SevenNet-0 (machine-learned potential) run on hexagonal magnesium cadmium oxide Mg3CdO4 (space group No. 187) finished: formation energy = -2.20 eV atom⁻¹
r²SCAN run on orthorhombic zirconium palladium silicide Zr2PdSi2 (space group No. 71) finished: crystal density = 6.746 g/cm3, average distance from each atom to its closest neighbor = 2.557 Å, unit-cell parameter a = 3.808 Å, lattice parameter b = 5.406 Å, lattice parameter c = 8.250 Å, average distance from the Pd site to its 4 nearest neighbors = 2.435 Å
GGA-PBEsol run on tetragonal La2Y2Ge2O (space group No. 139) finished: K0 = 81 GPa
r²SCAN run on tetragonal intermetallic Zr2Ta2Au (space group No. 139) finished: product of resistivity and electron mean free path along the c direction = 13.54 10⁻¹⁶ Ω m²
GGA-PBEsol run on cubic C (space group No. 227), -1% axial strain in the [110] direction (remark: without LO-TO splitting) finished: top zone-centre optical mode = 1335 1/cm; vs experiment: unstrained C (diamond, Fd-3m): highest zone-centre phonon = 1332 cm⁻¹ (single crystal, T2g, Raman)
HSE run on Ti2C (space group Fd-3m) (remark: doubtful: it includes the strain energy of another functional's geometry) finished: formation energy = -0.79 eV atom⁻¹
HSE06+D3(BJ) run on HgP2 (space group P63/mmc), at 8 GPa (remark: doubtful: it relaxed to a cell whose proportions differ from the given one's by over 8%) finished: atomic volume = 17.2 Å³/atom
rVV10 run on trigonal Mn8SeTe7 (space group No. 156), lattice fixed to that of Zn8SeTe7 finished: net magnetic moment μ = 2.34 μB per atom
AM05+U run on trigonal CdZn3S2Se2 (space group No. 156) finished: atomic volume = 22.0 Å³/atom
DFT-LDA run on Fe6ZnGe (space group P4/mmm) finished: formation energy = -0.05 eV atom⁻¹
r²SCAN run on hexagonal scandium telluride ScTe (space group No. 194), at 3 GPa finished: unit-cell parameter a = 4.070 Å, lattice parameter c = 13.61 Å, crystal density = 5.873 g/cm3, average distance from each atom to its closest neighbor = 2.879 Å, shortest Sc–neighbor distance in the first coordination shell = 2.858 Å, maximum first-shell Sc–neighbour separation r_max = 2.945 Å; vs experiment: ScTe (P63/mmc) at ambient pressure: a = 4.097, c = 13.602 Å (293 K, diffraction); ScTe (hexagonal, P63/mmc) at ambient pressure: density = 5.65 g/cm³ (298 K)
r²SCAN run on tetragonal intermetallic Ba2CaAu (space group No. 123), lattice fixed to that of Ba2SrAu finished: average distance from each atom to its closest neighbor = 3.626 Å, average distance from the Ca site to its 12 nearest neighbors = 4.398 Å
HSE run on Mg2ZrTiN4 (space group P2/m) finished: formation energy = -1.43 eV atom⁻¹
GFN1-xTB (tight binding) run on orthorhombic Ge2Si (space group No. 44) finished: atomic volume = 23.5 Å³/atom
PET-OMAD-S (machine-learned potential) run on tetragonal intermetallic MgCd2Sn (space group No. 123) finished: K0 = 55 GPa
GGA-PBEsol run on tetragonal vanadium sulfide VS2 (space group No. 136) finished: lowest zone-center optical phonon frequency (negative if imaginary) = 47.04 1/cm
r²SCAN run on tetragonal intermetallic LaLuScCd3 (space group No. 139), lattice fixed to that of LaLuScAg3 (remark: without LO-TO splitting) finished: top zone-centre optical mode = 205 1/cm
TM run on GaAl6BN8 (space group P-4m2) (remark: doubtful) finished: hole effective mass (harmonic mean over directions) = 0.642 m_e
r²SCAN+D3(BJ) run on trigonal Ti3SO5 (space group No. 157) (remark: doubtful: two programs disagree under rVV10) finished: lowest zone-center optical phonon frequency (negative if imaginary) = -28.03 1/cm
PBEsol+U run on cubic europium iron hydride Eu2FeH6 (space group No. 225) finished: largest atomic spin magnetic moment = 6.835 μB
rMS-RPBEl run on trigonal Al6AsN5 (space group No. 157) finished: average electron effective mass = 0.27 m_e
PET-OMAD-S (machine-learned potential) run on tetragonal lithium niobium oxide Li3NbO4 (space group No. 139), at 4.5 GPa finished: atomic volume = 8.5 Å³/atom; vs experiment: Li3NbO4 (C2/m) at ambient pressure: volume = 9.39 Å³/atom (20 K, diffraction)
HSE06+D3(BJ) run on Ta2CSe2 (space group R-3m) (remark: without LO-TO splitting) finished: top zone-centre optical mode = 625 1/cm
rVV10 run on monoclinic CoAsO4 (space group No. 12), at 6 GPa (remark: without LO-TO splitting) finished: top zone-centre optical mode = 639 1/cm
DFT-LDA run on tetragonal hafnium tantalum tungsten silicide Hf4TaW3Si4 (space group No. 121), (001) in-plane biaxial strain of -0.75% finished: near-Fermi-level density of states (DOS, window half-width ≈ 0.4 eV) = 0.479 states/eV per atom
BEEF-vdW run on tetragonal intermetallic Ag2CuAuGa8 (space group No. 139) finished: near-Fermi-level density of states (DOS, window half-width ≈ 0.4 eV) = 0.347 states/eV per atom
PET-OMAD-S (machine-learned potential) run on Au2AgSn2 (space group P-3m1) (remark: without LO-TO splitting) finished: top zone-centre optical mode = 149 1/cm
GGA-PBEsol run on orthorhombic In2GaBSb3P (space group No. 25) finished: Vickers hardness HV from an empirical formula = 4.784 GPa, aggregate compressional wave velocity VP = 4.262 km/s, polycrystalline transverse sound velocity = 2.375 km/s, θD from elastic constants = 265.4 K
HISS run on ZnSiN2 (space group I-42d), -2% biaxial strain in the (110) plane (remark: without LO-TO splitting) finished: top zone-centre optical mode = 959 1/cm
optB88-vdW run on CaAu4Sb2 (space group R-3m) (remark: without LO-TO splitting) finished: top zone-centre optical mode = 151 1/cm
PET-OMAD-S (machine-learned potential) run on tetragonal BeSiSb2 (space group No. 122) finished: K0 = 59 GPa
HISS run on tetragonal intermetallic Sc3Ir2Ga (space group No. 123) finished: atomic volume = 17.1 Å³/atom